Calculated properties

a model fitted to full electron-phonon transport (PBEsol, on bands fitted to HSE06's) run on rhombohedral aluminum carbide finished: peak power factor with electrons = 51 μW/(cm K²)
DFT-r2SCAN run on CaLa(O2)2F (No. 62) finished: net moment = 0.0 μB/atom
DFT-r2SCAN run on modderite (cobalt arsenide), (001) slab finished: surface energy = 1.1 J/m2
DFT-HSE06 run on LiSrGa2AlN4 (P42/m) finished: theoretical band gap = 3.7 eV
DFT-HSE06 run on HfGe3O8 (C2/m) finished: energy of formation = -2.1 eV/atom
DFT-r2SCAN run on chalcopyrite ZnGeP2 (I-42d) finished: shear modulus = 55 GPa, Young's modulus = 136 GPa
DFT-HSE06 run on Ga3BN4 (No. 8) finished: theoretical band gap = 3.7 eV
DFT-r2SCAN run on Co3SnGe2 (No. 62) finished: volume = 14 Å³/atom
DFT-r2SCAN run on Rh3PbBiS2 (No. 166) finished: shear modulus = 41 GPa, Young's modulus = 109 GPa
r2SCANh run on Li5Sc4ZrIr4AlSn5 (No. 82) finished: energy of formation = -0.8 eV/atom
r2SCAN+rVV10 run on Sr3SnS4 (No. 25) finished: theoretical least direct gap = 0.91 eV
DFT-r2SCAN run on Rb2ZnAlAs2Br (P3m1) finished: energy of formation = -0.9 eV/atom
r2SCANh run on GaSiSb (P41212) (remark: without LO-TO splitting) finished: top optical phonon = 403 cm-1
DFT-r2SCAN run on Cu2Pt4SiB2S10 (No. 17), (150) slab finished: surface energy = 0.8 J/m2
DFT-r2SCAN run on CaPtSn (No. 216) finished: density = 8.03 g/cm³, energy above competing phases = 193 meV/atom, cohesive energy = 4.48 eV/atom, states at Fermi level = 0.73 per eV per atom
DFT-r2SCAN run on LiGaMo4O8 (No. 216) finished: theoretical band gap = 1.8 eV
DFT-r2SCAN run on Tc3N (No. 164) finished: density = 10.70 g/cm³, energy above competing phases = 22 meV/atom, cohesive energy = 6.07 eV/atom, states at Fermi level = 0.57 per eV per atom
DFT-r2SCAN run on Zn3Ga4N6 (No. 58), (011) slab finished: surface energy = 1.6 J/m2
DFT-HSE06 run on alpha-PbO2-type manganese(II) fluoride finished: volume = 13 Å³/atom; vs lab value: MnF2 (P42/mnm): volume 13.10 Å³/atom (diffraction)
r2SCAN+rVV10 run on KAlSnSb2 (P3m1) finished: energy of formation = -0.3 eV/atom
DFT-HSE06 run on Cs4CdTe3 (No. 136) finished: theoretical band gap = 2.4 eV
Boltzmann equation in r2SCAN+rVV10 run on Zr2Co2SnTe (Pmc21) (remark: without scattering by electrons or spins; metallic, and in good metals electrons carry most of the heat; the lattice part leaves out scattering by electrons, so may be too high) finished: ratio of the best direction's lattice thermal conductivity to the worst's at 300 K by the Boltzmann equation in r2SCAN = 1.07, lattice thermal conductivity in its worst direction at 300 K by the Boltzmann equation in r2SCAN = 3.99 W/(m K), mean lattice thermal conductivity in r2SCAN with dispersion forces at 300 K = 4.2 W/(m K)
r2SCAN+rVV10 run on YI2 (No. 139), (105) slab finished: work function = 3.6 eV
DFT-r2SCAN run on Na3Sm4BiRh5Ta3O24 (No. 11) (remark: 4f moments left out) finished: net moment = 0.0 μB/atom